Within r2SCAN+D3(BJ)-ATM, MgY2ZrN4 (I-42m) is found to have a volume per atom of 16 Å3/atom.

ZnMg₃Ca₂ (R3̄m, no. 166) was studied in PET-OMAD-S (machine-learned potential), where its formation energy equals -0.1 eV per atom.

Within MACE-MPA-0+D3(BJ) (machine-learned potential), V₄I₅Br₃ (Cm, no. 8) (remark: not the ground state) is found to have a G_Hill of 10.66 GPa, a Young's modulus (Voigt–Reuss–Hill average) of 26.65 GPa, a Γ-point frequency of the computational cell's topmost phonon branch of 229.2 1/cm, a mixing energy relative to VI₂ and VBr₂ in the P3̄m1 structure of 11.77 meV per atom and a Hill-averaged Poisson ratio of 0.250.

Within PBEsol, thortveitite-type indium germanate (C2/m, no. 12) (+2.4% shear strain between [100] and [010]) is found to have a frequency of the lowest Γ-point optical mode (negative values denote imaginary frequencies) of -66.64 1/cm.

Within r2SCAN+SOC, InBiF₄ (C2/c, no. 15) is found to have a volume per atom of 19 Å3/atom.

Within r2SCAN+rVV10, TiPbS₂Se₂ (P3m1, no. 156) is found to have a formation energy of -0.7 eV per atom.

RuLu₂LiO₆ (P2₁/c, no. 14) was studied in HSE06, where its minimum distance from Lu to its nearest neighbors equals 2.183 Å and its largest Lu–ligand distance in the first coordination shell equals 2.797 Å.

Within PBEsol, NbScSi (P4/nmm, no. 129) is found to have a density of states within about 0.4 eV of the Fermi energy of 0.786 states/eV per atom.

Within PBEsol, HfZr2TiN4 (Cmmm) is found to have a density of states within about 0.2 eV of the Fermi energy of 0.384 states/eV per atom, a G_Hill of 166.9 GPa, a Young's modulus (Voigt–Reuss–Hill average) of 415.5 GPa, a Hill-averaged Poisson ratio of 0.245, a longitudinal sound velocity v_l (polycrystalline) of 7.553 km/s and a transverse sound velocity v_t of the polycrystalline aggregate of 4.392 km/s.

InScOSe₂ (P4/nmm, no. 129) was studied in HSE06, where its volume per atom equals 21 Å3/atom.

MoPtNi2 (I-4m2) was studied in GAM, where its density of states within about 0.2 eV of the Fermi energy equals 0.834 states/eV per atom and its mean magnitude of the group velocity on the Fermi surface equals 2.738 10⁵ m/s.

Within PBEsol, RbYS2 (R-3m) is found to have a frequency of the lowest Γ-point optical mode (negative values denote imaginary frequencies) of 77.85 1/cm, a ⟨ε_∞⟩ of 5.013, a long-wavelength index of refraction (isotropic average) of 2.239 and an extraordinary minus ordinary refractive index of -0.248.

PdMoTiHf (P4mm, no. 99) was studied in PET-OMat-S (machine-learned potential), where its volume per atom equals 17 Å3/atom.

AuAgTi₄Zr₆ (I4/mmm, no. 139) was studied in PBEsol (remark: without LO-TO splitting), where its highest Γ-point phonon frequency equals 232 1/cm.

Within r2SCAN, CrZnP₂O₇ (P1, no. 1) is found to have a formation energy of -2.2 eV per atom.

Within r2SCAN, α-bismuth triborate (C2, no. 5) (remark: doubtful: two programs disagree under PBEsol) is found to have a cell length a of 7.130 Å and a lattice constant b of 5.031 Å. Experiment gives it a = 7.116, b = 4.993, c = 6.508 Å (monoclinic, crystal structure from earlier work, on the paper's own axes).

Within SevenNet-0 (machine-learned potential), In3N2P (P3m1) (+3% uniaxial strain along [11-20]) (remark: without LO-TO splitting) is found to have a highest Γ-point phonon frequency of 475 1/cm.

Within r2SCAN, AuFe₄Ti (F4̄3m, no. 216) (remark: doubtful) is found to have a density of states within about 0.4 eV of the Fermi energy of 0.687 states/eV per atom, a spin polarisation near the Fermi level of -50.19 %, a Γ-point frequency of the computational cell's topmost phonon branch of 406.6 1/cm and a maximum spin magnetic moment on a single atom of 2.699 μ_B.

Within LDA, Rb₃P (rubidium phosphide) (P6/mmm, no. 191) is found to have a formation energy of -0.2 eV per atom.

rock-salt lead telluride (Fm3̄m, no. 225) was studied in LDA, where its extraordinary minus ordinary refractive index equals 0.000.

Within BEEF-vdW, NbHfCSb (P6₃mc, no. 186) is found to have a formation energy of -0.6 eV per atom.

Within r2SCAN+D3(BJ), MgCu₂Cl₄ (P4̄2m, no. 111) (remark: without LO-TO splitting) is found to have a highest Γ-point phonon frequency of 359 1/cm.

Within LDA, IrYP₂ (I4̄m2, no. 119) is found to have a density of states within about 0.2 eV of the Fermi energy of 0.446 states/eV per atom and a mean magnitude of the group velocity on the Fermi surface of 4.565 10⁵ m/s.

ReCaBr₅Cl (P1, no. 1) was studied in r2SCAN+rVV10 (remark: not the ground state; doubtful), where its effective mass of electrons equals 1.66 m₀.

Ba₄GeS₅ (I4, no. 79) was studied in vdW-DF-cx, where its directionally averaged hole effective mass (harmonic mean) equals 1.371 m₀.

Within PBEsol, SnGe (P6̄m2, no. 187) (-0.75% uniaxial strain along [0001]) is found to have a density of states within about 0.2 eV of the Fermi energy of 0.050 states/eV per atom, a total energy per atom referenced to zero strain of 0.557 meV per atom and a stress along the uniaxial loading direction (positive for tension) of -0.840 GPa.

Sn₅S₂SeTe₂ (C2/m, no. 12) was studied in PET-OMat-S (machine-learned potential), where its volume per atom equals 28 Å3/atom.

Within PET-OMAD-S (machine-learned potential), InScY₂N₄ (R3m, no. 160) is found to have a formation energy of -1.4 eV per atom.

BiAg2GaS4 (I-4) was studied in PBEsol, where its volume per atom equals 24 Å3/atom.

Within PBEsol, MgCaSF₂ (P4mm, no. 99) is found to have a volume per atom of 16 Å3/atom.

Within rev-vdW-DF2, RhIr₂Fe (I4̄m2, no. 119) (at 4 GPa) is found to have a net magnetic moment μ of 0.7 μB per atom.

PbFe₂Ba₃O₉ (P3̄m1, no. 164) was studied in vdW-DF2 (remark: not the ground state), where its calculated VBM–CBM gap equals 0.0 eV.